BaHPPt (P213) by DFT (r2SCAN) -> mean atomic volume 18.2 Å³/atom
YH2Br (R-3m) by r2SCAN+rVV10 -> mean atomic volume 15.6 Å³/atom
cubic caesium germanium bromide (Pm-3m) by r2SCAN+rVV10 -> mean atomic volume 33.1 Å³/atom
BrClNbS2 (Cm) by r2SCAN+D4 -> mean atomic volume 22.5 Å³/atom
HgInNi3S2 (R-3m) by DFT (r2SCAN) -> mean atomic volume 16.3 Å³/atom
CsP2Pd2 (P4/mmm) by DFT (r2SCAN) -> mean atomic volume 24.4 Å³/atom
CoSb2-type rhodium diphosphide by DFT (r2SCAN) -> mean atomic volume 15.1 Å³/atom
LaIrC (P42/mmc) by DFT (r2SCAN) -> mean atomic volume 19.1 Å³/atom
cubic antiperovskite Ba3NSb by r2SCAN+rVV10 -> mean atomic volume 32.9 Å³/atom
RbTlS (P3m1) by vdW-DF-cx -> mean atomic volume 33.5 Å³/atom
NaLaO2 (I41/amd) by r2SCAN+rVV10 -> mean atomic volume 16.2 Å³/atom
CTi7 (R3m) by DFT (PBEsol) -> mean atomic volume 15.4 Å³/atom
H2Li2Ni (I4/mmm) by DFT (r2SCAN) -> mean atomic volume 8.4 Å³/atom
BaNa4Sb2 (R-3m) by DFT (r2SCAN) -> mean atomic volume 31.6 Å³/atom
Ba2K2OTe2 (I4/mmm) by DFT (r2SCAN) -> mean atomic volume 34.1 Å³/atom
gallium(II) bromide (Pnna) by r2SCAN+rVV10 -> mean atomic volume 30.6 Å³/atom
Ag11Yb3 (Amm2) by DFT (r2SCAN) -> mean atomic volume 19.7 Å³/atom
KAcS2 (P63/mmc) by r2SCAN+rVV10 -> mean atomic volume 30.9 Å³/atom
gallium sesquisulfide (Cmc21) by r2SCAN+rVV10 -> mean atomic volume 21.6 Å³/atom [measured: Ga2S3 (Cc): volume = 21.34 Å³/atom (294 K, diffraction)]
CaH3LiPd (P63/mmc) by DFT (r2SCAN) -> mean atomic volume 11.8 Å³/atom
PPdSr (P213) by DFT (r2SCAN) -> mean atomic volume 22.1 Å³/atom
CsNbPt (P4/nmm) by DFT (r2SCAN) -> mean atomic volume 33.6 Å³/atom
TiO2 (Pmmn) by r2SCAN+rVV10 -> mean atomic volume 11.0 Å³/atom [measured: TiO2 (P42/mnm): volume = 10.40 Å³/atom (diffraction)]
Gd2FeH6 (Fm-3m) by DFT (r2SCAN) -> mean atomic volume 9.5 Å³/atom